Calculated properties

Calculations on Mg2Sc6O [Fm-3m] with DFT-r2SCAN yield a bulk elastic modulus of 66 GPa.
As measured, unstrained WO3 (P21/c) has a band gap of 2.6 eV. With DFT-r2SCAN, we obtain for alpha-tungsten trioxide [P4/nmm] ((100) biaxial strain, ε∥ = -3.6%, ε⊥ = 0) a calculated Eg of 1.0 eV.
Calculations on hcp Mg [P63/mmc] (-3.6% uniaxial strain along [11-20], other dimensions held) with DFT-r2SCAN (remark: doubtful) yield a strain energy of 7.203 meV atom⁻¹.
Calculations on ZnInNO [Pmc21] with DFT-HSE06 yield a volume per atom of 14 A^3/atom.
With DFT-r2SCAN, we obtain for Ga3NP2 [C222] a lowest zone-center optical phonon frequency (negative if imaginary) of 105.7 cm-1, an isotropic average of the lattice thermal conductivity tensor at 300 K of 47.32 W/m-K and a lattice thermal conductivity (κxx + κyy + κzz)/3 at 300 K with one isotope per element of 48.81 W/m-K.
Calculations on D022 TaAl3 [I4/mmm] (-0.5% biaxial strain in the (100) plane) with DFT-PBEsol yield an electronic density of states near the Fermi level (within about 0.2 eV) of 0.167 states/eV per atom, an average Fermi velocity of 3.264 10⁵ m/s, a strain energy of 0.711 meV atom⁻¹ and a direction-averaged in-plane stress σip (positive for tension) of -1.460 GPa.
Calculations on LiClF2 [C2/m] with RPA@r²SCAN (remark: doubtful: it includes the strain energy of another functional's geometry) yield a heat of formation of -1.7 eV per atom.
With DFT-r2SCAN, we obtain for K2Li2SSe [P4mm] a CBM effective mass of 0.34 m₀.
With HSEsol, we obtain for hcp hafnium [P6_3/mmc] (-1% biaxial strain parallel to (10-10)) a lowest zone-center optical phonon frequency (negative if imaginary) of 83.79 cm-1.
With DFT-r2SCAN, we obtain for InGaPSb [Pmm2] a volume per atom of 27 A^3/atom.
Measurements on ZnS (F-43m) at ambient pressure find a highest zone-centre phonon of 278 cm⁻¹ (at 16 K, by Raman scattering). Calculations on 6H-zinc sulfide [P6_3mc] (at 3 gigapascals) with DFT-PBEsol (remark: without LO-TO splitting) yield an ω_max(Γ) of 353 cm-1.
Calculations on MgPtSi [P4/nmm] with PET-OMAD-S (machine-learned potential) yield a volume per atom of 17 A^3/atom.
With AM05, we obtain for SrMg5 [P6/mmm] an electronic density of states near the Fermi level (within about 0.2 eV) of 0.577 states/eV per atom.
Experimentally, AlAs (F-43m) has a volume of 22.67 Å³/atom (diffraction). With DFT-r2SCAN, we obtain for cubic aluminum arsenide a volume per atom of 23 A^3/atom.
Calculations on arsenic sulfoiodide [P2_1/m] with vdW-DF3-opt1 yield a CBM effective mass of 0.24 m₀.
As measured, Pt7Cu (Fm-3m) has a volume of 14.77 Å³/atom (diffraction). Calculations on Pt7Cu [Fm-3m] with N12 yield a volume per atom of 15 A^3/atom.
With DFT-PBEsol, we obtain for Pb2SrS3 [P-3m1] (remark: without LO-TO splitting) an ω_max(Γ) of 244 cm-1.
Calculations on MgPd3Ag2 [P-3m1] with EAM (force field) yield a lowest zone-center optical phonon frequency (negative if imaginary) of 56.10 cm-1.
With DFT-r2SCAN, we obtain for CuAuSn8 [C222] a D_calc of 8.126 g/cm³, a mean distance to the closest neighbouring atom of 2.795 Å, a length of lattice vector a of 6.409 Å, a b lattice parameter of 11.99 Å, a c-axis length of 6.435 Å and an average of the 8 shortest interatomic distances from the Au site of 2.892 Å.
With PET-OMAD-S (machine-learned potential), we obtain for AgCd2GaTe4 [I-42m] a bulk elastic modulus of 44 GPa.
With DFT-PBEsol, we obtain for Zn3BiClI2 [Pm] a heat of formation of -0.4 eV per atom.
Calculations on Ca4Ni [Pm-3m] with DFT-HSE06 yield a bulk elastic modulus of 24 GPa.
With PET-MAD-S 1.6 (machine-learned potential), we obtain for In4N3Sb [R3m] a volume per atom of 20 A^3/atom.
When AlP (F-43m) is measured, the thermal conductivity is 0.9 W/(cm K), or 90 W/(m K) (300 K). When AlP (zincblende, F-43m) is measured, the thermal conductivity is 0.9 W/(cm K). With DFT-r2SCAN, we obtain for wurtzite AlP [P63mc] a lowest zone-center optical phonon frequency (negative if imaginary) of 112.0 cm-1, an isotropic average of the lattice thermal conductivity tensor at 300 K of 99.13 W/m-K, a κ_lat ⊥ c at 300 K of 101.8 W/m-K, a lattice thermal conductivity parallel to c (300 K) of 93.87 W/m-K and a lattice thermal conductivity (κxx + κyy + κzz)/3 at 300 K with one isotope per element of 99.13 W/m-K.